DFT results

With PET-OMat-S (machine-learned potential), we obtain for Hf7V in P-6m2 a shear modulus (Hill average) of 47.53 GPa, a Young's modulus (Hill average) of 124.0 GPa, an elastic constant C11 of 160.2 GPa, an elastic constant C12 of 72.27 GPa, an elastic constant C13 of 73.09 GPa and an elastic constant C33 of 202.8 GPa. Calculations on ZnIn₆GeN₈ in P3m1, #156 with SevenNet-0 (machine-learned potential) yield a shear modulus (Hill average) of 50.61 GPa, a Young's modulus (Hill average) of 133.0 GPa, an elastic constant C11 of 191.9 GPa, an elastic constant C12 of 92.95 GPa, an elastic constant C13 of 76.14 GPa and an elastic constant C33 of 201.0 GPa. Calculations on TiNbCu₄ in F4̄3m, #216 with MACE-MPA-0 (machine-learned potential) yield a shear modulus (Hill average) of 56.55 GPa, a Young's modulus (Hill average) of 150.2 GPa, an elastic constant C11 of 218.2 GPa, an elastic constant C12 of 109.1 GPa and an elastic constant C44 of 57.92 GPa. Calculations on BaPtBi in P2₁3, #198 with GGA-PBE yield a shear modulus (Hill average) of 11.96 GPa, a Young's modulus (Hill average) of 32.92 GPa, an elastic constant C11 of 61.78 GPa, an elastic constant C12 of 35.43 GPa, an elastic constant C44 of 11.22 GPa and a Poisson's ratio (Hill average) of 0.376. Calculations on NaTaO₃ in R3c, #161 with r²SCAN yield a shear modulus (Hill average) of 80.64 GPa, a Young's modulus (Hill average) of 203.8 GPa, an elastic constant C11 of 273.1 GPa, an elastic constant C12 of 75.86 GPa, an elastic constant C13 of 88.90 GPa and an elastic constant C33 of 240.9 GPa. Calculations on 6H-SiC in P63mc (started as P63mc) with SevenNet-l3i5+D3(BJ) (machine-learned potential) yield a shear modulus (Hill average) of 125.0 GPa, a Young's modulus (Hill average) of 314.6 GPa, an elastic constant C11 of 399.2 GPa, an elastic constant C12 of 156.4 GPa, an elastic constant C13 of 96.77 GPa and an elastic constant C33 of 457.5 GPa. When SiC (P63mc) is measured, the shear modulus is 195 GPa (α (mainly 6H), ceramic, hot-pressed, Al-based sintering aid, ultrasonic wave speeds), the Young's modulus is 448 GPa (6H), the C11 is 500 GPa (6H, single crystal, 298 K, mixed polytype specimen, predominantly 6H), the C12 is 95 GPa (6H, single crystal), the C13 is 52 GPa (6H) and the C33 is 553 GPa (6-layer polytype, single crystal, 300 K). With PET-OMat-S (machine-learned potential), we obtain for InBP2 in P3m1 a shear modulus (Hill average) of 43.26 GPa, a Young's modulus (Hill average) of 110.0 GPa, an elastic constant C11 of 112.4 GPa, an elastic constant C12 of 37.60 GPa, an elastic constant C13 of 63.27 GPa and an elastic constant C33 of 225.8 GPa. Calculations on PdCuTi₄ in P4/mmm, #123 with MACE-MPA-0 (machine-learned potential) yield a shear modulus (Hill average) of 19.57 GPa, a Young's modulus (Hill average) of 54.69 GPa, an elastic constant C11 of 130.3 GPa, an elastic constant C12 of 59.08 GPa, an elastic constant C13 of 81.64 GPa and an elastic constant C33 of 94.87 GPa. With MACE-MPA-0 (machine-learned potential), we obtain for CrFeB₈ in P2/m, #10 a shear modulus (Hill average) of 201.2 GPa and a Young's modulus (Hill average) of 485.3 GPa. With PET-OMAD-S (machine-learned potential), we obtain for HfNb3Si4 in Pm a shear modulus (Hill average) of 97.35 GPa, a Young's modulus (Hill average) of 244.2 GPa, a Poisson's ratio (Hill average) of 0.254, a longitudinal speed of sound in a polycrystal of 6.224 km/s, a transverse speed of sound in a polycrystal of 3.574 km/s and an elastic Debye temperature of 473.9 K. Calculations on gamma-Fe with EAM (force field) (remark: not the ground state) yield a shear modulus (Hill average) of 28.67 GPa, a Young's modulus (Hill average) of 78.58 GPa, an elastic constant C11 of 105.6 GPa, an elastic constant C12 of 98.76 GPa, an elastic constant C44 of 80.00 GPa and a Poisson's ratio (Hill average) of 0.370. Measurements on it find a Young's modulus of 120 GPa (austenite (fcc), 1185 K, dynamic technique), a C11 of 154 GPa (γ (fcc), single crystal, 1428 K, adiabatic, approximate), a C12 of 122 GPa (fcc, 1428 K) and a C44 of 77 GPa (γ (fcc), single crystal, 1428 K, adiabatic, approximate). Measurements on Fe (Im-3m) find a Poisson's ratio of 0.28 (welded). Measurements on Fe (α, Im-3m) find a shear modulus of 82 GPa (293 K). With SevenNet-0 (machine-learned potential), we obtain for In₄AlP₄Bi in Cm, #8 a shear modulus (Hill average) of 20.75 GPa and a Young's modulus (Hill average) of 54.57 GPa. With PET-OMat-S (machine-learned potential), we obtain for AlVO3 in Pm-3m a shear modulus (Hill average) of 90.75 GPa, a Young's modulus (Hill average) of 235.3 GPa, an elastic constant C11 of 344.6 GPa, an elastic constant C12 of 116.5 GPa, an elastic constant C44 of 77.83 GPa and a Poisson's ratio (Hill average) of 0.296. Calculations on Pb₂MgSeTe₂ in P3m1, #156 (pressurized to 3 GPa) with DFT-LDA yield a shear modulus (Hill average) of 29.03 GPa, a Young's modulus (Hill average) of 75.86 GPa, an elastic constant C11 of 98.15 GPa, an elastic constant C12 of 39.09 GPa, an elastic constant C13 of 56.16 GPa and an elastic constant C33 of 90.80 GPa. Calculations on HgBrI in P4̄m2, #115 with PET-OMAD-S+D3(BJ) (machine-learned potential) yield a shear modulus (Hill average) of 5.76 GPa, a Young's modulus (Hill average) of 15.82 GPa, an elastic constant C11 of 36.93 GPa, an elastic constant C12 of 11.95 GPa, an elastic constant C13 of 18.21 GPa and an elastic constant C33 of 20.99 GPa. Calculations on CsYMoWO8 in P3m1 with CHGNet 0.3.0 (machine-learned potential) yield a shear modulus (Hill average) of 8.02 GPa, a Young's modulus (Hill average) of 20.30 GPa, an elastic constant C11 of 46.64 GPa, an elastic constant C12 of 23.66 GPa, an elastic constant C13 of 6.10 GPa and an elastic constant C33 of 9.95 GPa. With PET-OMat-S (machine-learned potential), we obtain for GdNiGa2 in Cmmm a shear modulus (Hill average) of 45.71 GPa and a Young's modulus (Hill average) of 116.9 GPa. With rVV10, we obtain for ordered AlTe₀.₂₅Se₀.₂₅S₀.₅ in P3m1, #156 (using the Ga₄TeSeS₂ cell parameters) a shear modulus (Hill average) of 19.48 GPa, a Young's modulus (Hill average) of 49.15 GPa, an elastic constant C11 of 86.22 GPa, an elastic constant C12 of 24.76 GPa and an elastic constant C13 of 15.33 GPa. Calculations on RuCuNi in I4mm with PET-OMat-S (machine-learned potential) yield a shear modulus (Hill average) of 80.64 GPa, a Young's modulus (Hill average) of 212.8 GPa, an elastic constant C11 of 298.2 GPa, an elastic constant C12 of 140.8 GPa, an elastic constant C13 of 168.2 GPa and an elastic constant C33 of 228.1 GPa. Calculations on Ag₂BiNbO₆ in R3̄, #148 with PET-OMat-S (machine-learned potential) yield a shear modulus (Hill average) of 54.66 GPa, a Young's modulus (Hill average) of 144.6 GPa, a Poisson's ratio (Hill average) of 0.323, a longitudinal speed of sound in a polycrystal of 5.241 km/s, a transverse speed of sound in a polycrystal of 2.680 km/s and an elastic Debye temperature of 376.5 K. With PET-OMat-S (machine-learned potential), we obtain for ZnRh in Pm3̄m, #221 a shear modulus (Hill average) of 68.64 GPa, a Young's modulus (Hill average) of 180.9 GPa, an elastic constant C11 of 221.3 GPa, an elastic constant C12 of 137.8 GPa, an elastic constant C44 of 95.76 GPa and a Poisson's ratio (Hill average) of 0.318. Calculations on HfGe₂SiO₈ in C2, #5 with MACE-MPA-0 (machine-learned potential) yield a shear modulus (Hill average) of 19.68 GPa and a Young's modulus (Hill average) of 43.30 GPa. Calculations on Sr₂TiNbO₆ in P4/mmm, #123 with SevenNet-l3i5 (machine-learned potential) yield a shear modulus (Hill average) of 79.55 GPa, a Young's modulus (Hill average) of 205.5 GPa, an elastic constant C11 of 264.8 GPa, an elastic constant C12 of 129.3 GPa, an elastic constant C13 of 97.01 GPa and an elastic constant C33 of 303.6 GPa. With SevenNet-0 (machine-learned potential), we obtain for TaNSe in P21/c (remark: doubtful: it relaxed to a cell whose proportions differ from the given one's by over 8%) a shear modulus (Hill average) of 39.69 GPa, a Young's modulus (Hill average) of 108.2 GPa, a Poisson's ratio (Hill average) of 0.363, a longitudinal speed of sound in a polycrystal of 4.204 km/s, a transverse speed of sound in a polycrystal of 1.950 km/s and an elastic Debye temperature of 268.0 K.